Computed values

tetragonal TiSn2 in I4/mcm, tetragonal by LDA => theoretical band gap 0.00 eV
orthorhombic MgRuSn in Pmmm, orthorhombic by HISS (remark: without LO-TO splitting) => highest zone-center phonon frequency 293 cm-1
monoclinic Zn3Cd2S2Te3 in Cm, monoclinic by Stillinger-Weber (force field) => transverse speed of sound in a polycrystal 2.291 km/s, elastic Debye temperature 255.0 K
monoclinic Cd4MgZnSe5Te in Cm, monoclinic, biaxially strained by -3% in the (001) plane, cell otherwise fixed by r²SCAN0+SOC => theoretical band gap 2.59 eV
tetragonal LaYO2H2 in P-4m2, tetragonal, superlattice, 2/2 stacking by SG4 => theoretical band gap 3.02 eV
tetragonal TaPtAl in I4mm, tetragonal by WC => volume 15.4 Å³/atom
monoclinic MgCdZn2S3Se in Cm, monoclinic by PET-OMAD-S (machine-learned potential) => shear modulus (Hill average) 22.84 GPa, Young's modulus (Hill average) 61.14 GPa, highest zone-centre vibration of the computed cell 344.8 cm⁻¹, energy of mixing from Cd2Zn2S3Se and Mg2Zn2S3Se in the Cmm2 structure -0.195 meV/atom, Poisson's ratio (Hill average) 0.338, longitudinal speed of sound in a polycrystal 4.744 km/s
triclinic SnZr2Se3S3 in P1, triclinic by r²SCAN+D3(BJ) => volume 24.7 Å³/atom
cubic BZO in Pm-3m, cubic, ε = +2% along [001], all other strain components zero by LDA => theoretical band gap 3.01 eV; vs experiment: unstrained BaZrO3 (perovskite, Pm-3m): band gap = 5.0 eV (powder, optical spectroscopy)
orthorhombic LuScGe2 in Amm2, orthorhombic by PBEsol => volume 19.5 Å³/atom
rhombohedral Na2MnSnBr6 in R3, rhombohedral by HISS => volume 30.2 Å³/atom
CdHg3F8 in Pm by PBEsol (remark: doubtful) => hole mass (harmonic mean over directions) 4.718 m_e
orthorhombic CrPt2 in Immm, orthorhombic by HSE06 (remark: not the ground state; doubtful) => density of states within about 0.2 eV of the Fermi level 0.536 states/eV per atom, mean Fermi velocity 5.350 10⁵ m/s, shear modulus (Hill average) 138.2 GPa, Young's modulus (Hill average) 356.2 GPa, Poisson's ratio (Hill average) 0.289, longitudinal speed of sound in a polycrystal 5.123 km/s
monoclinic Sn4Te3Se in C2, monoclinic by PBEsol => lowest optical phonon at the zone centre (negative if imaginary) -43.42 cm⁻¹
tetragonal Hf3TiC2N2 in P4mm, tetragonal by WC => formation energy -1.47 eV/atom
orthorhombic Mo2SbP in Pmn2_1, orthorhombic by PBEsol => elastic Debye temperature 386.2 K
Rb2PdSSe in Imm2 by r²SCAN+D3(BJ)-ATM => static dielectric constant 8.5
monoclinic Al3Ga2Sb2As3 in Cm, monoclinic by r2SCAN => volume 25.2 Å³/atom
orthorhombic ZrNbSi in Ima2, orthorhombic, at the lattice parameters of ZrWSi by PBEsol+DMFT => largest lasting moment of a d shell in the paramagnet 0.099 μB, largest instantaneous moment of a d shell 1.739 μB, mass enhancement of the quasiparticles 1.059
cubic YbPdCu4 in F-43m, cubic by LDA (VWN) => theoretical band gap 0.00 eV; vs experiment: band gap = 0 eV (a metal, no gap)
cubic Li9NSe3 in Pm-3m, cubic by PBEsol => lowest optical phonon at the zone centre (negative if imaginary) 126.4 cm⁻¹, mean electronic relative permittivity 5.014, mean lattice thermal conductivity at 300 K 2.946 W/(m K), mean lattice thermal conductivity at 300 K with a single isotope of each element 2.975 W/(m K), long-wavelength refractive index (mean over directions) 2.239, birefringence (extraordinary less ordinary index) 0.000
rhombohedral yttrium sesquiselenide (Y2Se3) in R-3c, rhombohedral by HSE06 => lowest optical phonon at the zone centre (negative if imaginary) 63.71 cm⁻¹
rhombohedral In4AlN5 in R3m, rhombohedral by r2SCAN => hole mass (harmonic mean over directions) 0.132 m_e
tetragonal CaNiCN in P4/nmm, tetragonal by HSE06 (remark: doubtful: it includes the strain energy of another functional's geometry) => formation energy -0.44 eV/atom